{"formula": "CoB", "sg": "Cmcm", "xc": "CHGNet 0.3.0 (machine-learned potential)", "average volume per atom [A^3/atom]": 7.7, "observed": "CoB (Pnma): volume 7.86 Å³/atom (diffraction)"}
{"formula": "rhombohedral BiAlO3", "sg": "R3c", "xc": "MACE-MPA-0+D3(BJ) (machine-learned potential)", "average volume per atom [A^3/atom]": 11.3}
{"formula": "NbTi2Mo", "sg": "Fm-3m", "xc": "rSCAN", "average volume per atom [A^3/atom]": 16.4}
{"formula": "In3GaP2As2", "sg": "Amm2", "xc": "r²SCAN-L", "average volume per atom [A^3/atom]": 25.8}